Simulation summary

At the RPBE level, Hf2CrN3 (10-10) (P-3m1) (8.2 Å slab) shows a workfunction of 3.24 eV.

At the AM05 level, orthorhombic Ag3Sn (100) (7.2 Å slab) shows a workfunction of 4.30 eV.

According to r²SCAN+D3(BJ), the (10-11) surface of In (R-3m) (14.4 Å film) has a workfunction of 3.92 eV. Measurements on In (tetragonal, In type, I4/mmm) find a work function of 4.08 eV.

According to GGA-PBE, Ag2Cu2Al (11-20) (R3m) (4.2 Å slab) has a workfunction of 4.42 eV.

According to rev-vdW-DF2, an isolated sheet of SnGeSe4 (P2/m) (2-layer) has a workfunction of 5.87 eV.

According to GGA-PBE, the (0001) surface of hcp Li (P63/mmc) (7.6 Å film) has a workfunction of 3.41 eV. In the lab, Li (Im-3m) shows a work function of 2.93 eV (polycrystal, field emission).

At the GGA-PBEsol level, WMoN2 (11-20) (P3m1) (8.7 Å slab) shows a workfunction of 4.24 eV.

According to GGA-PBE, alpha-elemental iron (110) (9.9 Å slab) has a workfunction of 4.88 eV. When it is measured, the work function is 5.12 eV ((110) face).

According to GGA-PBEsol, Fe3Ni2 (110) (C2/m) (7.5 Å slab) has a workfunction of 4.49 eV.

According to GGA-PBEsol, Pd2LiBi (110) (P4/mmm) (9.7 Å slab) has a workfunction of 3.97 eV.

At the GGA-PBEsol level, MnCoSn2 (110) (Fm-3m) (6.7 Å slab) (remark: not the ground state) shows a workfunction of 4.31 eV.

According to BLYP, a film with its surfaces parallel to the (111) planes of nickel disilicide (around 9 angstroms thick, outermost silicon swapped out for vanadium) has a workfunction of 3.55 eV.

At the GGA-PBEsol level, β-lanthanum metal (001) (15.4 Å slab) shows a workfunction of 2.87 eV. Experimentally, La (P63/mmc) has a work function of 3.4 eV (polycrystal, preferred literature value).

At the optB86b-vdW level, an isolated sheet of 3R-niobium(IV) selenide (4-layer) shows a workfunction of 5.77 eV. In the lab, NbSe2 (P63/mmc) shows a work function of 5.9 eV.

According to PBE+D3(BJ), an isolated sheet of Cd2AsBr (R3m) (1-layer) (remark: doubtful) has a workfunction of 4.52 eV.

According to GGA-PBEsol, ε-iron monosilicide (001) (P2_13) (6.6 Å slab) (remark: doubtful) has a workfunction of 4.69 eV.